Computed values

With r²SCAN+rVV10, we obtain for anti-bixbyite Mg3N2 (no spin) a V/N of 12 Å³/atom.
Calculations on rhombohedral La3YO6 in R-3 with an estimate of Ce³⁺'s light (PBEsol ΔSCF and a learned potential's force constants) yield an estimated Stokes shift of the Ce³⁺ emission of 0.24 eV and an estimated FWHM of each of the two Ce³⁺ emission bands at 300 K of 211 meV.
Calculations on orthorhombic Rb3InBi2 in Ibam with HSE06 with spin-orbit coupling yield an offset of the lowest direct bandgap above the fundamental bandgap (HSE06 hybrid functional with spin–orbit interaction) of 0.00 eV and a SOC-induced band gap narrowing (HSE06) of 0.50 eV.
Calculations on tetragonal LiCd2InTe4 in I-42m with r²SCAN+rVV10 yield a V/N of 34 Å³/atom.
Calculations on cubic Tl3TaSe4 in I-43m with r²SCAN+rVV10 yield a CB to CB+1 separation ΔE at the CBM k-point of 0.15 eV, a minimum VB1–VB2 splitting over states near the VBM of 0.20 eV, a smallest principal effective mass of holes of 0.83 mₑ, a highest hole effective mass in any crystal direction of 0.83 mₑ, a depth of the highest opposite-spin valence state below the valence band maximum of 0.00 eV and an energy separation between the highest and second-highest valence bands at the VBM k-point of 0.41 eV.
Calculations on the monoclinic Ba6BiP3 (10-2) surface in P21/m with DFT (r2SCAN) (remark: perhaps lowered by a distortion) yield an E_surf of 0.5 J m⁻².
With HSEsol, we obtain for trigonal Ca7Ag16SnTe16 in P-3m1 a magnetic moment of 0.0 Bohr magnetons per atom.
With DFT (r2SCAN), we obtain for the hexagonal Ti3GeN2 (10-11) surface in P63/mmc an E_surf of 1.7 J m⁻².